monoclinic ordered Hf$_{0.25}$Ti$_{0.5}$Zr$_{0.25}$N [P2/m, no. 10]
functional: PET-OMat-S (machine-learned potential)
volume: 11 Å³/atom

trigonal K$_{2}$PtC$_{2}$ [P-3m1, no. 164]
functional: LDA
volume: 22 Å³/atom

cubic ordered NaBr$_{0.25}$Cl$_{0.75}$ [Pm-3m, no. 221], +3% biaxial strain in the (001) plane
functional: GGA-PBE
energy relative to the unstrained cell: 5.062 meV/atom
mean in-plane stress, positive in tension: 1.241 GPa

tetragonal CsKCdSe$_{2}$ [P-4m2, no. 115]
functional: GGA-PBEsol
remark: doubtful
mean electronic relative permittivity: 5.534
long-wavelength refractive index (mean over directions): 2.353

cubic Fe$_{7}$Ni [Im-3m, no. 229], +3% uniaxial strain along [110]
functional: EAM (force field)
energy relative to the unstrained cell: 6.472 meV/atom
uniaxial stress, positive in tension: 5.983 GPa

monoclinic Y$_{2}$Sc$_{3}$N$_{5}$ [C2/m, no. 12], +1.6% uniaxial strain along [100]
functional: MACE-MPA-0 (machine-learned potential)
energy relative to the unstrained cell: 3.796 meV/atom
uniaxial stress, positive in tension: 5.899 GPa

willemite-II Si$_{3}$N$_{4}$ [I-43d, no. 220]
functional: GLLB-SC
remark: doubtful
hole mass (harmonic mean over directions): 1.263 m_e

VHfS$_{2}$Se$_{2}$, two-dimensional (2D) nanosheet, +2% uniaxial strain along a shortest lattice vector
functional: GGA-PBEsol
lattice constant a: 3.526 Å
lattice constant b: 5.979 Å
mean distance to the nearest neighbour: 2.452 Å
height between the outermost atoms: 3.074 Å
shortest distance from Hf to its first shell of neighbours: 2.484 Å
longest distance from Hf to its first shell of neighbours: 2.664 Å

Na2ThF6 [No. 189]
functional: GGA-PBEsol
elastic Debye temperature: 287.0 K

rhombohedral AsPSeTe$_{2}$ [R3m, no. 160]
functional: PBE+D3(BJ)
density: 6.012 g/cm³
mean distance to the nearest neighbour: 2.743 Å
lattice constant a: 3.866 Å
lattice constant c: 28.17 Å
mean distance from the P site to its 6 nearest neighbours: 2.710 Å

tetragonal LaAgTa$_{2}$O$_{7}$ [I-4m2, no. 119], -2% uniaxial strain along [110]
functional: optB88-vdW
mean electron effective mass: 0.51 m_e

cubic LiLaSn$_{2}$O$_{6}$ [Fm-3m, no. 225]
functional: MACE-MPA-0+D3(BJ) (machine-learned potential)
remark: without LO-TO splitting
highest zone-center phonon frequency: 847 cm-1

monoclinic ordered Ga$_{0.75}$Al$_{0.25}$N [Pm, no. 6], at 4 GPa
functional: GGA-PBE
hole mass (harmonic mean over directions): 0.579 m_e

PtS2, sheet, +2% biaxial strain in its plane
functional: HSE06
ionization energy: 7.0 eV

monoclinic ordered Sn$_{0.25}$Ge$_{0.25}$Si$_{0.5}$O$_{2}$ [Pm, no. 6]
functional: PBE0@PBE
calculated band gap: 5.0 eV

SnGe2SiO8 [C2/m], +3% biaxial strain in the (001) plane
functional: r2SCAN+D3(BJ)
mean electron effective mass: 0.27 m_e

Mg6Se5Te [P3m1]
functional: r²SCAN
volume: 27 Å³/atom

monoclinic ZrTi$_{2}$O$_{6}$ [C2, no. 5]
functional: LDA
remark: doubtful
hole mass (harmonic mean over directions): 1.817 m_e

bcc Co
functional: LDA
remark: doubtful: the cell is unstable against strain in DFT
elastic constant C11: 223.2 GPa
elastic constant C12: 276.9 GPa
elastic constant C44: 162.1 GPa

alpha-quartz SiO$_{2}$ [P3$_{1}$21, no. 152]
functional: r²SCAN
calculated smallest direct gap: 6.645 eV
lab value: SiO2 (P42/mnm): optical gap 8.75 eV (single crystal, 290 K, optical absorption threshold)

cubic Li [Im-3m, no. 229]
functional: PBEsol+D3(BJ)
calculated band gap: 0.0 eV
lab value: band gap 0 eV (bcc, a metal, no gap)

rhombohedral Zr$_{4}$C$_{3}$N [R-3m, no. 166], -1.6% biaxial strain in the (10-10) plane
functional: AM05
density of states within about 0.2 eV of the Fermi level: 0.160 states/eV per atom

rhombohedral ordered Mg$_{0.5}$Zn$_{0.5}$O [R-3m, no. 166], -1.5% biaxial strain in the (0001) plane
functional: r²SCAN
volume: 9 Å³/atom

trigonal Cd$_{2}$HgSeTe$_{2}$ [P3m1, no. 156], +0.75% biaxial strain in the (0001) plane
functional: r²SCAN
volume: 34 Å³/atom

trigonal ordered Cd$_{0.2}$Zn$_{0.8}$S [P3m1, no. 156], +2% biaxial strain in the (0001) plane
functional: Stillinger-Weber (force field)
energy relative to the unstrained cell: 7.104 meV/atom
mean in-plane stress, positive in tension: 2.834 GPa

CdTe
functional: GW (G₀W₀@LDA)
calculated band gap: 1.1 eV
lab value: band gap 1.44 eV

trigonal GaAl$_{2}$Sb$_{3}$ [P3m1, no. 156]
functional: LAK
volume: 31 Å³/atom

tetragonal HfCoNiSi$_{2}$ [I-4m2, no. 119], +0.75% biaxial strain in the (100) plane
functional: LDA
net magnetic moment: 0.0 μB/atom

tetragonal YFe$_{2}$B$_{2}$ [I4/mmm, no. 139]
functional: GGA-PBE
volume: 12 Å³/atom

orthorhombic La$_{2}$PdNiGa$_{4}$ [Amm2, no. 38], +0.5% uniaxial strain along [010]
functional: GGA-PBEsol
density of states within about 0.2 eV of the Fermi level: 0.670 states/eV per atom
energy relative to the unstrained cell: 0.183 meV/atom
uniaxial stress, positive in tension: 0.642 GPa

trigonal HfZrTiN$_{3}$ [P-3m1, no. 164], P-3m1 order with 33% unlike pairs
functional: GGA-PBE
density of states within about 0.4 eV of the Fermi level: 0.337 states/eV per atom

orthorhombic YSc$_{2}$N$_{3}$ [Immm, no. 71], +0.5% uniaxial strain along [100]
functional: GGA-PBEsol
lowest optical phonon at the zone centre (negative if imaginary): 138.7 cm⁻¹